First-principles data

| crystal | space group | system | measured | method | calculated band gap [eV] |
|---|---|---|---|---|---|
| MgPb4SSe4 | I4/m | +1% biaxial strain in the (001) plane, other dimensions held | - | HSE06 hybrid DFT | 1.38 |
| RbGeCl3 | Cmcm | - | RbGeCl3 (P21/m): optical gap 3.9 eV (powder, UV-visible absorption edge) | M05 | 4.38 |
| ReCo2Si | Fm-3m | on the lattice of MnCo2Si | - | HSE06 hybrid DFT | 0.00 |
| Heusler InPd2Mn | - | +2% (001) biaxial strain | - | DFT-LDA | 0.00 |
| SrWO4 | P2/c | +3% uniaxial strain along [001] | - | mBEEF | 3.50 |
| PtCa2O4 | Cmmm, #65 | at a pressure of 3 GPa | - | r2SCAN meta-GGA | 1.64 |
| GaSc4C2Sb | P-6m2, #187 | - | - | HSE06 hybrid DFT | 0.00 |
| YLaO2Te | I4mm, #107 | -0.8% (001) biaxial strain | - | mTASK | 2.88 |
| RbCrSe2 | R-3m | - | - | PBEsol+SOC | 0.83 |
| ZnPt2Fe | P4/mmm, #123 | +1.2% (001) biaxial strain | - | r2SCAN meta-GGA | 0.00 |
| ordered Hf0.5Ti2.5C2 | P3m1, #156 | at a pressure of 4 GPa | - | OFR2 | 0.00 |
| Sr4SbNBr2 | P21/m, #11 | - | - | HSE06 hybrid DFT | 1.04 |
| NiCo2Mo3Si3 | P3m1, #156 | uniaxial strain ε = -2% along [1-100] | - | mBEEF | 0.00 |
| PbGe3SSe3 | Cm | -1.5% uniaxial strain along [010] | - | HISS | 0.67 |
| BiTiBaNaO6 | F-43m, #216 | +0.5% (001) biaxial strain | - | GW (G0W0 from PBE) | 2.34 |
| cubic potassium cadmium fluoride | Pm-3m, #221 | - | - | GW (G0W0 from PBE) | 6.05 |